Calculated properties

| Crystal | Symmetry | System | Functional | Remark | Result | measured |
|---|---|---|---|---|---|---|
| orthorhombic Nb2ZrCN2 | Immm, orthorhombic | - | SCAN | - | mean density of states in a window of roughly ±0.2 eV centred on EF 0.360 states/eV per atom | - |
| cubic Cu | Fm-3m, cubic | - | AM05 | - | mean density of states in a window of roughly ±0.2 eV centred on EF 0.295 states/eV per atom; mean magnitude of the group velocity on the Fermi surface 10.99 10⁵ m/s; Hill-averaged shear modulus GH 60.38 GPa; aggregate Young's modulus Y (VRH) 161.3 GPa; elastic stiffness constant C11 204.3 GPa; elastic stiffness constant C12 143.7 GPa | shear modulus = 46 GPa (fcc), Young's modulus = 130 GPa (fcc), C11 = 168.4 GPa (single crystal, 300 K), C12 = 121.4 GPa (cubic, single crystal, 298 K) |
| tetragonal NbVBa2O6 | P4/mmm, tetragonal | [001] axis strained uniaxially by -1.5% | MS2 | - | mean density of states in a window of roughly ±0.2 eV centred on EF 0.238 states/eV per atom; spin polarization near EF 84.22 % | - |
| LaPd2As2 | I4/mmm | -2% biaxial strain in the (001) plane | GGA-PBE | - | mean density of states in a window of roughly ±0.2 eV centred on EF 0.310 states/eV per atom; E_strain 5.329 meV/atom; avg. in-plane stress (+ = tension) -2.089 GPa | - |
| Sr2WMoO6 | Fm-3m | - | r²SCAN | - | mean density of states in a window of roughly ±0.2 eV centred on EF 0.185 states/eV per atom | - |
| orthorhombic NiGe | - | - | GGA-PBEsol | - | mean density of states in a window of roughly ±0.2 eV centred on EF 0.330 states/eV per atom | - |
| hexagonal Al5Co3Rh2 | P-6m2, hexagonal | - | LDA | - | mean density of states in a window of roughly ±0.2 eV centred on EF 0.920 states/eV per atom; spin polarization near EF -12.59 %; maximum atom-resolved spin moment 1.852 Bohr magnetons | - |
| tetragonal GaCo2Ti | P4/mmm, tetragonal | at the lattice parameters of TiCo2Al | GGA-PBEsol | - | mean density of states in a window of roughly ±0.2 eV centred on EF 0.637 states/eV per atom; mean magnitude of the group velocity on the Fermi surface 2.773 10⁵ m/s; spin polarization near EF 20.67 %; maximum atom-resolved spin moment 0.392 Bohr magnetons | - |
| Nb3Sb | Pm-3n | +1.6% biaxial strain in the (001) plane | GGA-PBE | doubtful | mean density of states in a window of roughly ±0.2 eV centred on EF 0.497 states/eV per atom | - |
| rhombohedral Sn2GeSi7 | R3m, rhombohedral | (0001) in-plane biaxial strain of -3% | r²SCAN | - | mean density of states in a window of roughly ±0.2 eV centred on EF 0.107 states/eV per atom; E_strain 24.21 meV/atom; avg. in-plane stress (+ = tension) -5.681 GPa | - |
| CaPt5 | P6/mmm | - | LAK | - | mean density of states in a window of roughly ±0.2 eV centred on EF 0.560 states/eV per atom | - |
| tetragonal InPt5P | P4/mmm, tetragonal | (110) in-plane biaxial strain of -0.5% | WC | - | mean density of states in a window of roughly ±0.2 eV centred on EF 0.189 states/eV per atom | - |